First-principles data

[MACE-MPA-0 (machine-learned potential)] AuCsO (Cmcm) (remark: doubtful: it relaxed to a cell whose proportions differ from the given one's by over 8%): average volume per atom = 33.5 A^3/atom [experimental value: AuCsO (I4/mmm): volume = 26.54 Å³/atom (diffraction)]